Calculated properties

Compound  Space group  System  Functional  Result  experiment
half-Heusler zirconium nickel stannide  F-43m, no. 216  r2SCAN-optimized structure  G0W0 from PBE  calculated minimum direct band gap 1.09 eV  smallest direct gap = 1.0 eV (half-Heusler, single crystal, optical reflectivity with Kramers-Kronig analysis)
spinel silver tungsten oxide  -  r2SCAN-optimized structure  G0W0 from r2SCAN  calculated minimum direct band gap 3.85 eV  band gap = 3.21 eV (powder, diffuse reflectance)
Ag5SbS4  Cmc21  on the r2SCAN structure  G0W0 from PBE  calculated minimum direct band gap 1.35 eV  band gap = 1.6 eV (stephanite)
GeNbSe4  P2_1, no. 4  -  HSE06  calculated minimum direct band gap 1.35 eV; calculated electronic band gap E_g with SOC included 1.27 eV  -